PBE+D3(BJ) run on InGaAlN3 [P3m1, no. 156], +3.6% [11-20] uniaxial strain finished: calculated min. direct gap = 0.720 eV
PBE0@PBE run on InGa2Al5N8 [P-42m, no. 111] finished: calculated min. direct gap = 4.225 eV
HSE06@PBE run on Ge3Si3N8 [Pm] finished: calculated min. direct gap = 4.970 eV
AM05 run on ordered Zr0.25Ti0.75O2 [P1, no. 1] finished: calculated min. direct gap = 2.614 eV
HSE06@PBE run on Lu2TaNbO8 [C222], at 3 GPa finished: calculated min. direct gap = 4.323 eV
PBE0@PBE run on Li3AlAs2Mo2O14 [P-1, no. 2] finished: calculated min. direct gap = 5.460 eV
PBE run on SiO2 [P6422], -2.4% biaxial strain in the (11-20) plane finished: calculated min. direct gap = 7.099 eV; vs measured: unstrained SiO2 (P42/mnm): optical gap 8.75 eV (single crystal, 290 K, optical absorption threshold)
PBE0 run on ordered Hg0.5Zn0.5Te [P3m1, no. 156] finished: calculated min. direct gap = 1.490 eV